Crystal; Space group; Case; experiment; Functional; Remark; Result
Ba2SrTi3O9; #8; +4.5% shear strain between [001] and [100]; -; r2SCAN meta-GGA; -; m_e* 0.93 m0
MgSc2Ni; #123; -; -; HSE06 hybrid DFT; -; calculated E_g 0.00 eV
CoAgBi6; #148; on the lattice of CoAgSn6; -; HSE06 hybrid DFT; -; electronic density of states near the Fermi level (within about 0.2 eV) 0.469 states/eV per atom
La2GeBr2; #164; -; -; DFT-LDA; doubtful: the gap is so narrow that the bands may be inverted; reciprocal of the direction-averaged inverse hole effective mass 0.864 m0
V3C2; #63; -; -; SevenNet-0 (machine-learned potential); without LO-TO splitting; top zone-centre optical mode 594 cm⁻¹
Zr2MoSi2; #127; +5.4% shear strain between [110] and [001]; -; BEEF-vdW; -; "electronic density of states near the Fermi level (within about 0.2 eV) 0.378 states/eV per atom; E_strain 21.18 meV atom⁻¹; shearing stress 7.262 GPa"
VIn2AlO6; R3; -; -; HSE12s; -; calculated E_g 3.12 eV
Sc6Ru3Pd2; #71; -; -; DFT (PBEsol); -; V/N 17.6 A^3/atom
VRe7; #123; -; -; DFT (PBEsol); -; "elastic constant C33 457.2 GPa; elastic constant C44 173.4 GPa; Poisson's ratio from the Hill-averaged bulk and shear moduli 0.344; longitudinal wave speed c_L in a polycrystal 5.243 km s⁻¹; transverse elastic wave velocity in the polycrystal 2.559 km s⁻¹; Debye temperature (elastic) 351.6 K"
NbPt3; #59; -0.5% biaxial strain in the (001) plane; -; PET-OMAD-S (machine-learned potential); -; "E_strain 1.090 meV atom⁻¹; average of the two in-plane principal stresses (tension taken as positive) -2.319 GPa"
AgNCO; Cmcm; at 6 GPa; AgNCO (Cmcm) at ambient pressure: optical gap = 4.0 eV (optical); HSE06+D3; -; calculated E_g 2.94 eV
Y5Ti3N8; #166; -0.8% uniaxial strain along [1-100]; -; DFT (PBEsol); -; "electronic density of states near the Fermi level (within about 0.4 eV) 0.265 states/eV per atom; E_strain 0.837 meV atom⁻¹; applied uniaxial stress (σ > 0 for tension) -2.788 GPa"